DFT results

EAM (force field) run on Fe2Pt3Ni in P2/m finished: atomic volume = 13 Å3/atom
PET-MAD-S 1.6 (machine-learned potential) run on ilmenite NaBiO3 in R-3, at 4.5 GPa finished: atomic volume = 13 Å3/atom; vs experimental value: NaBiO3 (R-3) at ambient pressure: volume = 14.30 Å³/atom (diffraction)
PBEsol run on IrPdGeSi in Pmn21 finished: DOS within ~0.2 eV of EF = 0.188 states/eV per atom
PBE0 run on SnSiS4 in P2 finished: computed direct gap Eg,dir = 3.383 eV